DFT-LDA predicts that Rb2SnBr4Cl2 (#139) has a formation enthalpy of -1.58 eV atom⁻¹. r²SCAN predicts that Sn2GeSiO8 (#47) (-1% (100) biaxial strain) has a volume of 10.3 A^3/atom. GGA-PBEsol predicts that GeSi2O6 (#21) has a computed electronic band gap of 4.59 eV. GGA-PBE gives Al2PAs (#160) (remark: doubtful: it includes the strain energy of another functional's geometry) a formation enthalpy of -0.55 eV atom⁻¹. When LaZn2 (Imma) at ambient pressure is measured, the volume is 23.00 Å³/atom (diffraction). PET-OMat-S (machine-learned potential) gives LaZn2 (#191) (at p = 3 GPa) a volume of 21.8 A^3/atom. GGA-PBE predicts that BaSrHf2O6 (#25) (ε_[001] = +1.2%, uniaxial) has a distance from barium to the furthest atom in its first coordination sphere of 3.015 Å and an average transverse strain of -0.291 %. DFT-LDA predicts that PtCu (#99) (ε_[100] = -4.5%, uniaxial) has a density of states N(E) averaged over approximately E_F ± 0.2 eV of 0.730 states/eV per atom and a longitudinal stress in uniaxial tension (+) or compression (−) of -12.24 GPa. GFN1-xTB (tight binding) gives SnSi4C5 (R3m) (-1.2% biaxial strain in the (10-10) plane) a volume of 11.4 A^3/atom.